DFT-LDA run on tetragonal Ta2CoPt2CuAl2 (P-4m2, tetragonal) finished: net moment = 0.12 μB per atom
r²SCAN run on WCo4Al (F-43m) (remark: doubtful) finished: net moment = 0.90 μB per atom
GGA-PBEsol run on tetragonal WCr2PtC (P4/mmm, tetragonal), biaxially strained by +1% in the (001) plane, cell otherwise fixed finished: net moment = 0.00 μB per atom
GGA-PBEsol run on Cr2Co3 (I4/mmm) (remark: doubtful) finished: net moment = 0.09 μB per atom
PBEsol+SOC run on K2BaIrO4 (I-4m2) finished: net moment = 0.00 μB per atom
HSE run on FeCoSi (P3m1), +2% biaxial strain in the (11-20) plane finished: net moment = 1.06 μB per atom
DFT-LDA run on HfCr4Al3 (P4/mmm) finished: net moment = 1.18 μB per atom
HSE run on VSn3S3Se5 (Pm) finished: net moment = 0.08 μB per atom
BLYP run on SrCa2CuSi2O8 (P-3m1) (remark: doubtful: the run may have ended in a false, metastable or unconverged electronic or spin state) finished: net moment = 0.00 μB per atom
HSEsol run on tetragonal ZrTaTi2V2Ru2 (P-4m2, tetragonal) finished: net moment = 0.00 μB per atom
r2SCAN+D3(BJ) run on monoclinic VSnPtSe6 (Cm, monoclinic), antiferromagnetic order between adjacent (001) planes finished: net moment = 0.00 μB per atom
LDA (VWN) run on cubic TaRuCoGa (F-43m, cubic), biaxially strained by +2% in the (111) plane, cell otherwise fixed finished: net moment = 0.20 μB per atom
HSE run on tetragonal MgCdCo2Ni2In2 (P-4m2, tetragonal), under 8 GPa finished: net moment = 0.42 μB per atom
vdW-DF2 run on tetragonal Mn2IrCo2CuAl2 (P-4m2, tetragonal), P-4m2-type order, 67% pairs of dissimilar atoms finished: net moment = 0.99 μB per atom
rev-vdW-DF2 run on trigonal ReMo2Se4Te2 (P3m1, trigonal) finished: net moment = 0.04 μB per atom
r²SCAN run on tetragonal GaMnIr2 (P4/mmm, tetragonal) finished: net moment = 1.03 μB per atom
HSE run on tetragonal HfFe2Pd9 (P4/mmm, tetragonal), -1% isotropic strain within the (110) plane finished: net moment = 0.76 μB per atom
HSE run on orthorhombic TaMoCo3Al3 (Pmm2, orthorhombic) finished: net moment = 0.67 μB per atom
DFT-LDA run on Fe2PdPtTe8 (C2/m) finished: net moment = 0.11 μB per atom
SOGGA11 run on trigonal FeCoCd (P3m1, trigonal), same cell size and shape as FeCoIn finished: net moment = 1.23 μB per atom
AM05 run on tetragonal Fe3Ir4Si (I4/mmm, tetragonal) finished: net moment = 0.00 μB per atom
HSE run on tetragonal Fe4Co5 (I4/mmm, tetragonal) finished: net moment = 2.43 μB per atom
r2SCAN+rVV10 run on tetragonal CoPt5Zn4 (P4/mmm, tetragonal) finished: net moment = 0.25 μB per atom
HSE03 run on orthorhombic La2TbAg (Imm2, orthorhombic) (remark: not the ground state) finished: net moment = 1.62 μB per atom
TM run on Heusler TiCo2Al finished: net moment = 0.25 μB per atom [experiment: saturation moment per atom 0.185 μB]
GGA-PBEsol run on trigonal Co7Au2 (P-31m, trigonal), same cell size and shape as Pd7Au2 finished: net moment = 1.42 μB per atom
DFT-LDA run on cubic Fe3Si (Fm-3m, cubic) finished: net moment = 1.02 μB per atom [experiment: saturation moment per atom 1.15 μB (D0_3, polycrystal, 300 K, MPMS magnetometry)]
r2SCAN-L run on rhombohedral CoNi4 (R-3m, rhombohedral), ε = +2.4% along [0001], all other strain components zero finished: net moment = 0.87 μB per atom
rVV10 run on LiVBr4 (P2/m), spins 120° spiral finished: net moment = 0.00 μB per atom
SOGGA run on rock-salt CoO (Fm-3m, cubic), -1.6% isotropic strain within the (110) plane (remark: not the ground state) finished: net moment = 1.36 μB per atom
r2SCAN+SOC run on tetragonal CsFe2P2 (I4/mmm, tetragonal), same cell size and shape as CsFe2As2 (remark: doubtful) finished: net moment = 0.25 μB per atom
optPBE-vdW run on trigonal SrCoPdO6 (P-31m, trigonal), uniaxial strain ∥ [0001]: +1% (remark: doubtful: a missing or small moment may come from starting with too little spin, or none) finished: net moment = 0.22 μB per atom